Task: estimate the r2SCAN result for the lanthanum gallium selenide LaGaSe2 [R-3m].
Answer: optical permittivity ε_opt 8.18

Task: estimate the r2SCAN result for beta-PbF2.
Answer: optical permittivity ε_opt 3.19
In the lab, PbF2 (Fm-3m) shows an electronic permittivity of 2.9 (fluorite, approximate value).

Task: estimate the r2SCAN result for HfZrSe4S2 [Pm].
Answer: optical permittivity ε_opt 9.20

Q: What does r2SCAN give for LiNbO3-type TiZnO3?
A: The optical permittivity ε_opt is 5.53, the minimum optical phonon frequency at q = 0 is 126 1/cm and the max. Gamma-point phonon frequency (incl. LO/TO splitting) is 790 1/cm.

Q: What does r2SCAN give for the bismuth oxide Bi2O3 [P-3m1]?
A: The optical permittivity ε_opt is 7.66.

Q: What does r2SCAN give for ScNiP [F-43m]?
A: The optical permittivity ε_opt is 15.17.

Q: What does r2SCAN give for beta-CuN3?
A: The optical permittivity ε_opt is 5.79, the minimum optical phonon frequency at q = 0 is 45 1/cm and the max. Gamma-point phonon frequency (incl. LO/TO splitting) is 2255 1/cm.

Task: estimate the r2SCAN result for cubic perovskite BaLiF3.
Answer: optical permittivity ε_opt 2.50, minimum optical vibrational frequency 138 1/cm, max. Gamma-point phonon frequency (incl. LO/TO splitting) 501 1/cm and frequency of Li vibrating in phase with its periodic images 390 1/cm

Task: estimate the PBEsol result for TeO2 [C2/c].
Answer: optical permittivity ε_opt 4.79, minimum optical phonon frequency at q = 0 112 1/cm, max. Gamma-point phonon frequency (incl. LO/TO splitting) 688 1/cm and combined spectral width of the hyperbolic regions 384 1/cm
Experimentally, TeO2 (alpha, tetragonal paratellurite, P41212) has an electronic permittivity of 5.38 (single crystal, along c, 300 K, FT-IR reflectance).

Q: What does r2SCAN give for alpha-RbN3?
A: The optical permittivity ε_opt is 2.51.

Task: estimate the HSE06 result for NaBeH3 [P212121].
Answer: optical permittivity ε_opt 2.76, minimum optical phonon frequency at q = 0 78 1/cm and max. Gamma-point phonon frequency (incl. LO/TO splitting) 1927 1/cm

Q: What does r2SCAN give for the cesium platinum phosphide Cs2PtP2 [Cmcm]?
A: The optical permittivity ε_opt is 6.84.

Q: What does r2SCAN give for Li2HgSBr2 [Cmc21]?
A: The optical permittivity ε_opt is 3.57.

Task: estimate the r2SCAN result for Sr4Sb2O [I4mm].
Answer: optical permittivity ε_opt 7.17

Task: estimate the r2SCAN result for the sodium calcium vanadium oxide NaCaVO4 [Cmcm].
Answer: optical permittivity ε_opt 3.15, minimum optical phonon frequency at q = 0 60 1/cm, max. Gamma-point phonon frequency (incl. LO/TO splitting) 960 1/cm, wavenumber of the lowest infrared-active vibration 60 1/cm and zero-frequency birefringence 2.29

Q: What does r2SCAN give for the cesium hafnium fluoride CsHfF5 [Cm]?
A: The optical permittivity ε_opt is 2.33, the minimum optical phonon frequency at q = 0 is -54 1/cm and the max. Gamma-point phonon frequency (incl. LO/TO splitting) is 622 1/cm.

Q: What does r2SCAN give for KTa3O5F6 [P-62m]?
A: The optical permittivity ε_opt is 2.97, the minimum optical phonon frequency at q = 0 is 53 1/cm, the max. Gamma-point phonon frequency (incl. LO/TO splitting) is 906 1/cm and the average frequency ω_avg of the polar lattice vibrations is 112 1/cm.

Task: estimate the r2SCAN result for Fe2P-type BaI2.
Answer: optical permittivity ε_opt 4.14

Task: estimate the r2SCAN result for ZrNa2TeO6 [R-3].
Answer: optical permittivity ε_opt 3.79, minimum optical phonon frequency at q = 0 77 1/cm, max. Gamma-point phonon frequency (incl. LO/TO splitting) 855 1/cm and average frequency ω_avg of the polar lattice vibrations 106 1/cm

Task: estimate the HSE06 result for the calcium niobium oxide Ca2Nb2O7 [Cc].
Answer: optical permittivity ε_opt 4.40, minimum optical phonon frequency at q = 0 60 1/cm, max. Gamma-point phonon frequency (incl. LO/TO splitting) 904 1/cm, ionic dielectric constant ε_ion 78.5 and average frequency ω_avg of the polar lattice vibrations 112 1/cm

Task: estimate the r2SCAN result for pyrochlore Ta2Hg2O7.
Answer: optical permittivity ε_opt 6.14

Q: What does r2SCAN give for MgCl2O4 [P-1]?
A: The optical permittivity ε_opt is 2.84.

Q: What does r2SCAN give for the strontium zinc fluoride SrZnF4 [Cmc21]?
A: The optical permittivity ε_opt is 2.28, the minimum optical phonon frequency at q = 0 is 65 1/cm, the max. Gamma-point phonon frequency (incl. LO/TO splitting) is 506 1/cm and the average frequency ω_avg of the polar lattice vibrations is 94 1/cm.

Q: What does r2SCAN give for Li2PoO3 [C2/m]?
A: The optical permittivity ε_opt is 4.83, the minimum optical vibrational frequency is -216 1/cm and the max. Gamma-point phonon frequency (incl. LO/TO splitting) is 592 1/cm.